In₄HgP₄S [#160] was studied in HSE12s, where its calculated VBM–CBM gap equals 1.2 eV.
Ag3AsSe4 [P-43m] (-2.4% biaxial strain in the (111) plane, other dimensions held) was studied in DFT-r2SCAN, where its calculated VBM–CBM gap equals 0.0 eV.
RhAl₂Au₃S₆ [#12] was studied in DFT-HSE06, where its calculated VBM–CBM gap equals 2.4 eV.
Within DFT-PBEsol, Nb₃Ta₂HfC₆ [#123] is found to have a calculated VBM–CBM gap of 0.0 eV.
Rh₂Zr₂AsP [#115] was studied in r²SCANh, where its calculated VBM–CBM gap equals 1.9 eV.
In experiments on unstrained Si3N4 (cubic spinel, Fd-3m), the band gap is 4.8 eV (powder, soft X-ray absorption and emission spectroscopy). spinel trisilicon tetranitride (ε_biax = +3% in the (111) plane, all other strains zero) was studied in DFT-HSE06, where its calculated VBM–CBM gap equals 4.1 eV.
GaPdMg [#107] was studied in HSEsol, where its calculated VBM–CBM gap equals 0.0 eV.
WSc [#129] was studied in DFT-HSE06, where its calculated VBM–CBM gap equals 0.0 eV.
Within DFT-HSE06, NaO₂Cl [#15] is found to have a calculated VBM–CBM gap of 4.3 eV.
PtAgIrNb [#47] (at the lattice parameters of NbIrRhPt) was studied in HSE03, where its calculated VBM–CBM gap equals 0.0 eV.
Within DFT-r2SCAN, Ge2BiSbS5 [Cm] (on the lattice of Ge2BiSbSe5) is found to have a calculated VBM–CBM gap of 0.7 eV.
Within DFT (LDA), SnAg₄Sb [#99] is found to have a calculated VBM–CBM gap of 0.0 eV.
Within DFT-r2SCAN, SnFe₂Ge [#225] is found to have a calculated VBM–CBM gap of 0.0 eV.
Within DFT-HSE06, GaCuY₂ [#123] is found to have a calculated VBM–CBM gap of 0.0 eV.
Within DFT-HSE06, IrCo3Si4 [R3] is found to have a calculated VBM–CBM gap of 0.0 eV.
Within PBEsol+DMFT, Rh₂PtNi₅ [#139] is found to have a calculated VBM–CBM gap of 0.0 eV.